{"formula": "MnVNP", "sg": "Cc", "xc": "PBEsol", "volume per atom [Å3/atom]": 10.8}
{"formula": "Li2ScBiS4", "sg": "C2/m", "xc": "vdW-DF", "volume per atom [Å3/atom]": 21.0}
{"formula": "FeMn2CSn", "sg": "P4/mmm", "xc": "PET-OMat-S (machine-learned potential)", "volume per atom [Å3/atom]": 11.6}
{"formula": "Hf2CSi", "sg": "R-3m", "case": "at 4 GPa", "xc": "MACE-MPA-0 (machine-learned potential)", "volume per atom [Å3/atom]": 15.2}
{"formula": "MnFePd3Ni3", "sg": "Amm2", "case": "+1.5% biaxial strain in the (001) plane", "xc": "PET-OMat-S (machine-learned potential)", "volume per atom [Å3/atom]": 13.2}
{"formula": "BaSrHfTiO6", "sg": "Cm", "case": "+2% uniaxial strain along [001]", "xc": "PET-MAD-S 1.6 (machine-learned potential)", "volume per atom [Å3/atom]": 13.4}
{"formula": "Fe2PtPd", "sg": "Pmmm", "xc": "PET-OMat-S (machine-learned potential)", "volume per atom [Å3/atom]": 13.1}
{"formula": "NbVO4", "sg": "Cmmm", "case": "+0.75% uniaxial strain along [001]", "xc": "PBEsol", "volume per atom [Å3/atom]": 10.8}
{"formula": "Nb3AsP2", "sg": "C2", "case": "+1.6% biaxial strain in the (001) plane", "xc": "PBEsol", "volume per atom [Å3/atom]": 16.5}
{"formula": "scandium aluminate", "sg": "R-3c", "case": "at 15 GPa", "xc": "rigid-ion Morse (force field)", "volume per atom [Å3/atom]": 9.2, "observed": "ScAlO3 (Pnma) at ambient pressure: volume = 9.30 Å³/atom (293 K, diffraction)"}
{"formula": "FePb2TaO6", "sg": "Fm-3m", "xc": "PBEsol", "volume per atom [Å3/atom]": 12.7}
{"formula": "4H-zinc sulfide", "case": "started as P63mc (form 1)", "xc": "PBE", "volume per atom [Å3/atom]": 20.2, "observed": "volume = 19.81 Å³/atom (4-layer polytype, diffraction)"}
{"formula": "Cd4PTe2Br", "sg": "Pmm2", "xc": "PET-MAD-S 1.6 (machine-learned potential)", "volume per atom [Å3/atom]": 32.6}
{"formula": "niobium-tin", "sg": "Pm-3m", "xc": "r2SCAN", "volume per atom [Å3/atom]": 18.7, "observed": "Nb3Sn (Pm-3n): volume = 18.42 Å³/atom (diffraction)"}
{"formula": "In4GaAl2P7", "sg": "R3m", "xc": "PBEsol", "volume per atom [Å3/atom]": 23.1}
{"formula": "VCrIrB2", "sg": "Cmcm", "xc": "PBE", "volume per atom [Å3/atom]": 10.0}
{"formula": "SnMoS4", "sg": "Cm", "xc": "PBE+D3(BJ)", "volume per atom [Å3/atom]": 19.6}
{"formula": "Ag4CuAl5", "sg": "P-6m2", "case": "at 3 GPa", "xc": "PBEsol", "volume per atom [Å3/atom]": 15.3}
{"formula": "fcc platinum", "xc": "PBEsol", "volume per atom [Å3/atom]": 15.0, "observed": "volume = 15.09 Å³/atom (diffraction)"}
{"formula": "TaNiSi", "sg": "F-43m", "xc": "WC", "volume per atom [Å3/atom]": 14.8}
{"formula": "BiSbS3", "sg": "R3m", "xc": "MACE-MPA-0 (machine-learned potential)", "volume per atom [Å3/atom]": 24.9}
{"formula": "fcc tantalum", "xc": "r2SCAN", "volume per atom [Å3/atom]": 18.7, "observed": "Ta (P-421m): volume = 18.44 Å³/atom (295 K, diffraction)"}
{"formula": "ReFeAs", "sg": "P-62m", "case": "at 2.5 GPa", "xc": "MACE-MPA-0 (machine-learned potential)", "volume per atom [Å3/atom]": 13.3}
{"formula": "LiCr3O8", "sg": "Pnnm", "case": "spins ferromagnetic", "xc": "r2SCAN", "volume per atom [Å3/atom]": 11.6}
{"formula": "Rb2SCl3I3", "sg": "R3m", "xc": "PBEsol", "volume per atom [Å3/atom]": 33.4}
{"formula": "InGa3AlN5", "sg": "P1", "case": "P1 order with 80% unlike pairs", "xc": "GFN1-xTB (tight binding)", "volume per atom [Å3/atom]": 13.5}
{"formula": "ordered ZrS1.25Se0.75", "sg": "P3m1", "xc": "PBE+D3(BJ)", "volume per atom [Å3/atom]": 22.6}
{"formula": "LaYHf2O7", "sg": "Imma", "case": "-1% biaxial strain in the (100) plane", "xc": "SevenNet-l3i5 (machine-learned potential)", "volume per atom [Å3/atom]": 13.6}
{"formula": "Pd3Ni3Mn2N2", "sg": "P4mm", "case": "-0.8% uniaxial strain along [001]", "xc": "PBE", "volume per atom [Å3/atom]": 12.6}
{"formula": "ordered InP0.5Sb0.5", "sg": "P3m1", "case": "at 3 GPa", "xc": "SevenNet-0 (machine-learned potential)", "volume per atom [Å3/atom]": 29.4}
{"formula": "orthorhombic CaCl2", "sg": "Pnnm", "case": "+1% biaxial strain in the (100) plane", "xc": "PBEsol", "volume per atom [Å3/atom]": 27.4, "observed": "unstrained CaCl2 (Pnnm): volume = 28.09 Å³/atom (diffraction)"}
{"formula": "Ga6AsSb5", "sg": "Cm", "case": "+1% biaxial strain in the (001) plane", "xc": "WC", "volume per atom [Å3/atom]": 28.5}